First-principles data

a learned potential, on a structure that the potential relaxed and DFT didn't gives Na7Te2F3 in P4/mmm an equilibrium volume V_0 from ML force field relaxation only (no DFT relaxation) of 19.28 Å3/atom, an E_f (MLIP energy and geometry, not DFT-relaxed) of -2.007 eV atom⁻¹ and a ΔE_MLIP vs. competing phases (MLIP-relaxed, not DFT-relaxed) of 36 meV atom⁻¹.
a learned potential, on a structure that the potential relaxed and DFT didn't predicts that LaAlSn in Cmcm has an equilibrium volume V_0 from ML force field relaxation only (no DFT relaxation) of 25.83 Å3/atom, an E_f (MLIP energy and geometry, not DFT-relaxed) of -0.639 eV atom⁻¹ and a ΔE_MLIP vs. competing phases (MLIP-relaxed, not DFT-relaxed) of 62 meV atom⁻¹.
a learned potential, on a structure that the potential relaxed and DFT didn't gives Li2TcRuP2 in P-4m2 an equilibrium volume V_0 from ML force field relaxation only (no DFT relaxation) of 15.16 Å3/atom, an E_f (MLIP energy and geometry, not DFT-relaxed) of -0.590 eV atom⁻¹ and a ΔE_MLIP vs. competing phases (MLIP-relaxed, not DFT-relaxed) of 85 meV atom⁻¹.
a learned potential, on a structure that the potential relaxed and DFT didn't gives La3NiN in Pnma an equilibrium volume V_0 from ML force field relaxation only (no DFT relaxation) of 23.58 Å3/atom, an E_f (MLIP energy and geometry, not DFT-relaxed) of -0.700 eV atom⁻¹ and a ΔE_MLIP vs. competing phases (MLIP-relaxed, not DFT-relaxed) of 4 meV atom⁻¹.
a learned potential, on a structure that the potential relaxed and DFT didn't gives IrBeAl in Cmcm an equilibrium volume V_0 from ML force field relaxation only (no DFT relaxation) of 12.89 Å3/atom, an E_f (MLIP energy and geometry, not DFT-relaxed) of -0.594 eV atom⁻¹ and a ΔE_MLIP vs. competing phases (MLIP-relaxed, not DFT-relaxed) of 202 meV atom⁻¹.
a learned potential, on a structure that the potential relaxed and DFT didn't predicts that Nb2GeB2 in P-6m2 has an equilibrium volume V_0 from ML force field relaxation only (no DFT relaxation) of 12.22 Å3/atom, an E_f (MLIP energy and geometry, not DFT-relaxed) of -0.685 eV atom⁻¹ and a ΔE_MLIP vs. competing phases (MLIP-relaxed, not DFT-relaxed) of 20 meV atom⁻¹.
a learned potential, on a structure that the potential relaxed and DFT didn't predicts that Sc2Mo4Ge3B6 in R-3m has an equilibrium volume V_0 from ML force field relaxation only (no DFT relaxation) of 12.05 Å3/atom, an E_f (MLIP energy and geometry, not DFT-relaxed) of -0.491 eV atom⁻¹ and a ΔE_MLIP vs. competing phases (MLIP-relaxed, not DFT-relaxed) of 115 meV atom⁻¹.
a learned potential, on a structure that the potential relaxed and DFT didn't predicts that ScCuBeP2 in P3m1 has an equilibrium volume V_0 from ML force field relaxation only (no DFT relaxation) of 14.88 Å3/atom, an E_f (MLIP energy and geometry, not DFT-relaxed) of -0.803 eV atom⁻¹ and a ΔE_MLIP vs. competing phases (MLIP-relaxed, not DFT-relaxed) of 9 meV atom⁻¹.
a learned potential, on a structure that the potential relaxed and DFT didn't gives SrS3O10 in P1 an equilibrium volume V_0 from ML force field relaxation only (no DFT relaxation) of 15.02 Å3/atom, an E_f (MLIP energy and geometry, not DFT-relaxed) of -1.811 eV atom⁻¹ and a ΔE_MLIP vs. competing phases (MLIP-relaxed, not DFT-relaxed) of 27 meV atom⁻¹.
a learned potential, on a structure that the potential relaxed and DFT didn't gives ZnBe4SeS4 in Imm2 an equilibrium volume V_0 from ML force field relaxation only (no DFT relaxation) of 15.68 Å3/atom, an E_f (MLIP energy and geometry, not DFT-relaxed) of -1.179 eV atom⁻¹ and a ΔE_MLIP vs. competing phases (MLIP-relaxed, not DFT-relaxed) of 57 meV atom⁻¹.
a learned potential, on a structure that the potential relaxed and DFT didn't gives Ba2PbTe2F5 in P4mm an equilibrium volume V_0 from ML force field relaxation only (no DFT relaxation) of 21.87 Å3/atom, an E_f (MLIP energy and geometry, not DFT-relaxed) of -2.669 eV atom⁻¹ and a ΔE_MLIP vs. competing phases (MLIP-relaxed, not DFT-relaxed) of 237 meV atom⁻¹.
a learned potential, on a structure that the potential relaxed and DFT didn't gives Bi2S3 in P21/m an equilibrium volume V_0 from ML force field relaxation only (no DFT relaxation) of 25.44 Å3/atom, an E_f (MLIP energy and geometry, not DFT-relaxed) of -0.268 eV atom⁻¹ and a ΔE_MLIP vs. competing phases (MLIP-relaxed, not DFT-relaxed) of 41 meV atom⁻¹. Measurements on Bi2S3 (Pnma) find a volume of 25.36 Å³/atom (diffraction) and a formation enthalpy of -143.1 kJ/mol, or -0.2966 eV/atom (298 K, tabulated standard enthalpy of formation).
a learned potential, on a structure that the potential relaxed and DFT didn't predicts that LaAlS3 in P63/mmc has an equilibrium volume V_0 from ML force field relaxation only (no DFT relaxation) of 19.36 Å3/atom, an E_f (MLIP energy and geometry, not DFT-relaxed) of -1.715 eV atom⁻¹ and a ΔE_MLIP vs. competing phases (MLIP-relaxed, not DFT-relaxed) of 246 meV atom⁻¹.
a learned potential, on a structure that the potential relaxed and DFT didn't gives LaTe2I in C2/m an equilibrium volume V_0 from ML force field relaxation only (no DFT relaxation) of 34.02 Å3/atom, an E_f (MLIP energy and geometry, not DFT-relaxed) of -1.197 eV atom⁻¹ and a ΔE_MLIP vs. competing phases (MLIP-relaxed, not DFT-relaxed) of 220 meV atom⁻¹.
a learned potential, on a structure that the potential relaxed and DFT didn't gives B2O3 in C2/c an equilibrium volume V_0 from ML force field relaxation only (no DFT relaxation) of 11.47 Å3/atom, an E_f (MLIP energy and geometry, not DFT-relaxed) of -2.639 eV atom⁻¹ and a ΔE_MLIP vs. competing phases (MLIP-relaxed, not DFT-relaxed) of 48 meV atom⁻¹. Experimentally, B2O3 (P3121) has a volume of 9.05 Å³/atom (diffraction). Experimentally, B2O3 (phase not stated) has a formation enthalpy of -1273 kJ/mol (298 K).
a learned potential, on a structure that the potential relaxed and DFT didn't predicts that Y2Zr2MoH6 in I4/mmm has an equilibrium volume V_0 from ML force field relaxation only (no DFT relaxation) of 12.02 Å3/atom, an E_f (MLIP energy and geometry, not DFT-relaxed) of -0.532 eV atom⁻¹ and a ΔE_MLIP vs. competing phases (MLIP-relaxed, not DFT-relaxed) of 77 meV atom⁻¹.
a learned potential, on a structure that the potential relaxed and DFT didn't gives Ru2RhSnSb2 in Cmmm an equilibrium volume V_0 from ML force field relaxation only (no DFT relaxation) of 19.09 Å3/atom, an E_f (MLIP energy and geometry, not DFT-relaxed) of -0.175 eV atom⁻¹ and a ΔE_MLIP vs. competing phases (MLIP-relaxed, not DFT-relaxed) of 189 meV atom⁻¹.
a learned potential, on a structure that the potential relaxed and DFT didn't gives LaBi3S6 in P21/c an equilibrium volume V_0 from ML force field relaxation only (no DFT relaxation) of 24.99 Å3/atom, an E_f (MLIP energy and geometry, not DFT-relaxed) of -0.858 eV atom⁻¹ and a ΔE_MLIP vs. competing phases (MLIP-relaxed, not DFT-relaxed) of 5 meV atom⁻¹.
a learned potential, on a structure that the potential relaxed and DFT didn't predicts that K2BaAg3Sb3 in P63/mcm has an equilibrium volume V_0 from ML force field relaxation only (no DFT relaxation) of 31.16 Å3/atom, an E_f (MLIP energy and geometry, not DFT-relaxed) of -0.434 eV atom⁻¹ and a ΔE_MLIP vs. competing phases (MLIP-relaxed, not DFT-relaxed) of 93 meV atom⁻¹.
a learned potential, on a structure that the potential relaxed and DFT didn't predicts that YAlS3 in P63/mmc has an equilibrium volume V_0 from ML force field relaxation only (no DFT relaxation) of 18.42 Å3/atom, an E_f (MLIP energy and geometry, not DFT-relaxed) of -1.392 eV atom⁻¹ and a ΔE_MLIP vs. competing phases (MLIP-relaxed, not DFT-relaxed) of 500 meV atom⁻¹.
a learned potential, on a structure that the potential relaxed and DFT didn't predicts that Ba8Cd in I4/mmm has an equilibrium volume V_0 from ML force field relaxation only (no DFT relaxation) of 55.96 Å3/atom, an E_f (MLIP energy and geometry, not DFT-relaxed) of -0.058 eV atom⁻¹ and a ΔE_MLIP vs. competing phases (MLIP-relaxed, not DFT-relaxed) of 18 meV atom⁻¹.
a learned potential, on a structure that the potential relaxed and DFT didn't predicts that Li4CN2F2 in P2/m has an equilibrium volume V_0 from ML force field relaxation only (no DFT relaxation) of 10.14 Å3/atom, an E_f (MLIP energy and geometry, not DFT-relaxed) of -1.771 eV atom⁻¹ and a ΔE_MLIP vs. competing phases (MLIP-relaxed, not DFT-relaxed) of 56 meV atom⁻¹.
a learned potential, on a structure that the potential relaxed and DFT didn't gives NaZnNi2O4 in C2/m an equilibrium volume V_0 from ML force field relaxation only (no DFT relaxation) of 9.42 Å3/atom, an E_f (MLIP energy and geometry, not DFT-relaxed) of -1.422 eV atom⁻¹ and a ΔE_MLIP vs. competing phases (MLIP-relaxed, not DFT-relaxed) of 37 meV atom⁻¹.
a learned potential, on a structure that the potential relaxed and DFT didn't predicts that BaAlSi3 in P63/mmc has an equilibrium volume V_0 from ML force field relaxation only (no DFT relaxation) of 21.80 Å3/atom, an E_f (MLIP energy and geometry, not DFT-relaxed) of -0.057 eV atom⁻¹ and a ΔE_MLIP vs. competing phases (MLIP-relaxed, not DFT-relaxed) of 255 meV atom⁻¹.
a learned potential, on a structure that the potential relaxed and DFT didn't gives LiZn2Sn2 in I-42d an equilibrium volume V_0 from ML force field relaxation only (no DFT relaxation) of 22.13 Å3/atom, an E_f (MLIP energy and geometry, not DFT-relaxed) of 0.047 eV atom⁻¹ and a ΔE_MLIP vs. competing phases (MLIP-relaxed, not DFT-relaxed) of 217 meV atom⁻¹.
a learned potential, on a structure that the potential relaxed and DFT didn't predicts that LiSr3NbN4 in Pnna has an equilibrium volume V_0 from ML force field relaxation only (no DFT relaxation) of 16.43 Å3/atom, an E_f (MLIP energy and geometry, not DFT-relaxed) of -1.007 eV atom⁻¹ and a ΔE_MLIP vs. competing phases (MLIP-relaxed, not DFT-relaxed) of 16 meV atom⁻¹.
a learned potential, on a structure that the potential relaxed and DFT didn't gives SrIr2BP in Fdd2 an equilibrium volume V_0 from ML force field relaxation only (no DFT relaxation) of 16.82 Å3/atom, an E_f (MLIP energy and geometry, not DFT-relaxed) of -0.627 eV atom⁻¹ and a ΔE_MLIP vs. competing phases (MLIP-relaxed, not DFT-relaxed) of 124 meV atom⁻¹.
a learned potential, on a structure that the potential relaxed and DFT didn't gives Ca3Be3W2O12 in Ia-3d an equilibrium volume V_0 from ML force field relaxation only (no DFT relaxation) of 10.40 Å3/atom, an E_f (MLIP energy and geometry, not DFT-relaxed) of -2.935 eV atom⁻¹ and a ΔE_MLIP vs. competing phases (MLIP-relaxed, not DFT-relaxed) of 56 meV atom⁻¹.
a learned potential, on a structure that the potential relaxed and DFT didn't predicts that CsPtPb in P21/m has an equilibrium volume V_0 from ML force field relaxation only (no DFT relaxation) of 32.85 Å3/atom, an E_f (MLIP energy and geometry, not DFT-relaxed) of -0.233 eV atom⁻¹ and a ΔE_MLIP vs. competing phases (MLIP-relaxed, not DFT-relaxed) of -5 meV atom⁻¹.
a learned potential, on a structure that the potential relaxed and DFT didn't gives NaPbSnBi in P4mm an equilibrium volume V_0 from ML force field relaxation only (no DFT relaxation) of 28.25 Å3/atom, an E_f (MLIP energy and geometry, not DFT-relaxed) of -0.074 eV atom⁻¹ and a ΔE_MLIP vs. competing phases (MLIP-relaxed, not DFT-relaxed) of 118 meV atom⁻¹.
a learned potential, on a structure that the potential relaxed and DFT didn't gives YInSb2O8 in C2/m an equilibrium volume V_0 from ML force field relaxation only (no DFT relaxation) of 12.64 Å3/atom, an E_f (MLIP energy and geometry, not DFT-relaxed) of -2.232 eV atom⁻¹ and a ΔE_MLIP vs. competing phases (MLIP-relaxed, not DFT-relaxed) of 47 meV atom⁻¹.
a learned potential, on a structure that the potential relaxed and DFT didn't gives Zn2Si2P2O11 in P1 an equilibrium volume V_0 from ML force field relaxation only (no DFT relaxation) of 14.44 Å3/atom, an E_f (MLIP energy and geometry, not DFT-relaxed) of -2.618 eV atom⁻¹ and a ΔE_MLIP vs. competing phases (MLIP-relaxed, not DFT-relaxed) of 31 meV atom⁻¹.